Calculated properties

LDA gives rock-salt ScN(001) in Fm3̄m, No. 225 (11.2 Å thin film) (remark: doubtful: it includes the strain energy of another functional's geometry) a surface energy of 1.52 J/m². PET-OMat-S (machine-learned potential) gives a neutral C interstitial defect (Cᵢ) in TaMoN₂ in P3̄m1, No. 164 (relative to the pure elements, supercell of 36 atoms) a defect formation energy of 4.23 eV. GGA-PBEsol predicts that rock-salt PbTe(001) in Fm3̄m, No. 225 (16.4 Å thin film) has an electron affinity of 3.66 eV. In the lab, PbTe (Fm-3m) shows an electron affinity of 4.6 eV (photoemission). GGA-PBE predicts that Mo substituting for W in NbWCN in P3m1 (1 in 9) has a lattice constant a of 2.963 Å, a lattice constant c of 5.568 Å, a mean distance from the doped site to its 6 nearest neighbours of 2.178 Å and a change in volume per atom of -0.065 %.